Computed values

orthorhombic Al2 N3 Sc1 in Immm; WC; calculated band gap E$_{g}$: 1.32 eV
clinopyroxene MgGeO$_{3}$ in C2/c; HSE06@PBE; calculated band gap E$_{g}$: 4.18 eV; vs experiment: MgGeO3 (Pbca): optical gap 5.68 eV (polycrystal, 295 K, diffuse reflectance)
rhombohedral Si1 Sn1 in R3m; optB88-vdW; calculated band gap E$_{g}$: 0.27 eV
orthorhombic Ge3 Ni1 Pd5 in Amm2; GGA-PBE; calculated band gap E$_{g}$: 0.00 eV
tetragonal O2 Ti1 in P4$_{2}$/nmc, with the lattice vectors of HfO$_{2}$; AM05; calculated band gap E$_{g}$: 1.75 eV; vs experiment: unstrained O2 Ti1 (phase not stated): band gap 3.0 eV (bulk)
fluorite CdF$_{2}$ in Fm$\bar{3}$m, biaxial ε$_{∥}$ = -1.2%, (001) plane; GW (G0W0 from PBE); calculated band gap E$_{g}$: 5.64 eV; vs experiment: unstrained CdF2 (Fm-3m): band gap 8.0 eV (approximate value)
rhombohedral O2 Sn1 in R32; PBE+D3(BJ); calculated band gap E$_{g}$: 2.09 eV; vs experiment: O2 Sn1 (P42/mnm): band gap 3.6 eV (300 K, optical)
monoclinic Ge2 N4 Si1 in P2$_{1}$/m; HSE06@PBE; calculated band gap E$_{g}$: 4.62 eV
monoclinic Cd1 Mg3 Te6 Zn2 in Pm; HSE06@PBE; calculated band gap E$_{g}$: 2.06 eV
orthorhombic Ba1 O6 Sr1 Zr2 in Fmm2; GGA-PBEsol (remark: doubtful: the cells may differ in a second way, such as a distortion that only some of them made, so their differences needn't come from the stated change); calculated band gap E$_{g}$: 3.51 eV
rhombohedral In2 N7 Sc5 in R$\bar{3}$m, biaxial ε$_{∥}$ = +1.5%, (0001) plane; r²SCAN; calculated band gap E$_{g}$: 1.22 eV
orthorhombic Al8 As5 P3 in Amm2, with the lattice vectors of Ga$_{8}$P$_{3}$As$_{5}$; LDA; calculated band gap E$_{g}$: 1.34 eV
tetragonal Cl1 La1 O1 in P4/nmm, with the lattice vectors of YOCl; HSE; calculated band gap E$_{g}$: 4.94 eV
orthorhombic C4 Ge1 Si4 Sn1 in Imm2, biaxial ε$_{∥}$ = -1%, (001) plane; GFN1-xTB (tight binding); calculated band gap E$_{g}$: 0.00 eV
rhombohedral double perovskite Ba$_{2}$BiTaO$_{6}$, [0001] axis strained by +2%, remaining dimensions unchanged; PBE0@PBE; calculated band gap E$_{g}$: 4.46 eV; vs experiment: Ba2BiTaO6 (R-3): band gap 3.2 eV (film, 40 nm, optical absorption)
monoclinic Mo2 S3 Te5 W2 in Pm, biaxial ε$_{∥}$ = -1.2%, (001) plane; PBE0@PBE; calculated band gap E$_{g}$: 1.46 eV
trigonal S2 Se2 Ti1 Zr1 in P3m1, biaxial ε$_{∥}$ = -1%, (0001) plane; HSE (remark: doubtful: the step to a band edge, which was taken from another method's bands, may not hold here); calculated band gap E$_{g}$: 0.32 eV
TiCu in P3m1; GGA-PBEsol; calculated band gap E$_{g}$: 0.00 eV
rhombohedral Bi2 K1 Li1 O6 in R3; GGA-PBE; calculated band gap E$_{g}$: 0.33 eV
TiTaCo6 in P4/mmm, +2% uniaxial strain along [100]; GGA-PBEsol; calculated band gap E$_{g}$: 0.00 eV
monoclinic Bi4 I1 O4 P1 in C2/m; HSE; calculated band gap E$_{g}$: 0.86 eV
trigonal Mo1 Se1 Te1 in P$\bar{3}$m1, biaxial ε$_{∥}$ = +2.4%, (0001) plane; PBE0@PBE; calculated band gap E$_{g}$: 1.47 eV
rhombohedral F4 La1 Rb1 in R$\bar{3}$m, biaxial ε$_{∥}$ = -0.8%, (0001) plane; PBE0@PBE (remark: doubtful: the result may have an error that comes from the set-up or the analysis); calculated band gap E$_{g}$: 11.54 eV
cubic K1 O6 Sc1 Ti2 in Fm$\bar{3}$m; GW (G0W0 from PBE); calculated band gap E$_{g}$: 2.38 eV
rock salt LiCl in Fm$\bar{3}$m; GW (G0W0 from PBE); calculated band gap E$_{g}$: 9.14 eV; vs experiment: band gap 9.4 eV
NaCl-type BaSe; GGA-PBEsol; calculated band gap E$_{g}$: 1.84 eV; vs experiment: band gap 3.42 eV (NaCl type, single crystal, 2 K, indirect, X conduction band to Γ valence band)
orthorhombic Hf1 O6 Pb2 Ti1 in Pmm2; HSE; calculated band gap E$_{g}$: 3.66 eV
rhombohedral Al1 In1 O3 in R32, biaxial ε$_{∥}$ = -3.6%, (10$\bar{1}$0) plane; HSE06@PBE; calculated band gap E$_{g}$: 4.05 eV
monoclinic Nb1 O10 Ta3 in Pm; HSE06@PBE; calculated band gap E$_{g}$: 3.98 eV
monoclinic Ge1 O8 Si2 Zr1 in C2/m, biaxial ε$_{∥}$ = +0.8%, (001) plane; GLLB-SC; calculated band gap E$_{g}$: 5.78 eV
Br1 Ga1 S1, ultrathin sheet; LDA; calculated band gap E$_{g}$: 1.32 eV
monoclinic O6 Si2 Ti1 in C2, -0.8% axial strain in the [010] direction; GGA-PBEsol; calculated band gap E$_{g}$: 4.27 eV